Computed values

## monoclinic MgZn₂ (C2/c, No. 15)
WC results
density of electronic states g(E) within roughly 0.2 eV on either side of the Fermi level: 0.237 states/eV per atom

## Ca4Ag3Ge (R-3m), -1.6% uniaxial strain along [11-20]
SevenNet-l3i5 (machine-learned potential) results
E_strained − E_unstrained: 1.022 meV atom⁻¹
uniaxial stress σ (positive in tension): -0.805 GPa

## cubic AgBC₄N₄ (P4̄3m, No. 215), uniaxial strain ∥ [001]: -1.6%
PBEsol results
volume per atom: 18.4 A^3/atom

## Ba2TlPCl2 (P-6m2), -1.5% uniaxial strain along [1-100]
PBE0@PBE results
theoretical minimum direct energy gap: 2.004 eV

## trigonal AgCuCl₆ (P312, No. 149)
PET-MAD-S 1.6 (machine-learned potential) results
formation energy: -0.34 eV atom⁻¹

## Pd2Pt3Ni2 (I4mm), on the lattice of Co2Pt3Ni2
HISS results
theoretical band gap: 0.00 eV

## tetragonal CdHg₃Te₄ (I4̄2m, No. 121)
HSE06 results
theoretical band gap: 0.29 eV

## rhombohedral Pt₂Cu₂Mn (R3̄m, No. 166)
mBEEF results
remark: not the ground state; doubtful: it includes the strain energy of another functional's geometry
formation energy: -0.04 eV atom⁻¹

## tetragonal WCo₂Zn (P4/mmm, No. 123)
WC results
bulk modulus: 239 GPa

## double perovskite LiLa₂RuO₆, +2% [100] uniaxial strain, lateral dimensions fixed
HSE06 results
largest on-site spin moment: 2.137 μ_B
expt.: unstrained LiLa2RuO6 (P21/c): ordered moment 2.2 μB (powder, for Ru, neutron diffraction)

## rhombohedral Zr₄VC₃N₂ (R3̄m, No. 166)
vdW-DF-C09 results
theoretical band gap: 0.00 eV

## high-temperature V3O5 (C2/c), at 5 GPa
GAM results
density of electronic states g(E) within roughly 0.4 eV on either side of the Fermi level: 0.612 states/eV per atom
spin polarization near E_F: 99.70 %
largest on-site spin moment: 1.812 μ_B
expt.: V3O5 (P2/c) at ambient pressure: ordered moment 1.05 μB (for V, 1.5 K, neutron powder diffraction)